r2SCAN+rVV10, corrected for spin-orbit coupling gives PbHfO3 (Pbam) an E$_f$ of -2.75 eV/atom.
In the lab, Pt5Se4 (P21/c) shows a formation enthalpy of -265.4 kJ/mol (298 K). vdW-DF-cx predicts that luberoite (Pt$_5$Se$_4$) has an E$_f$ of -0.28 eV/atom.
Measurements on CsH (Fm-3m) find a formation enthalpy of -54.2 kJ/mol, or -0.281 eV/atom (rock-salt, 298 K). revPBE+D3 gives rock-salt CsH (Fm$\bar{3}$m) an E$_f$ of -0.22 eV/atom.
In experiments on KTaO3 (Pm-3m), the formation enthalpy is -1408 kJ/mol (perovskite, powder, calorimetry). r2SCAN+rVV10 gives KTaO$_3$ (potassium tantalum oxide) (Pm$\bar{3}$m) an E$_f$ of -2.98 eV/atom.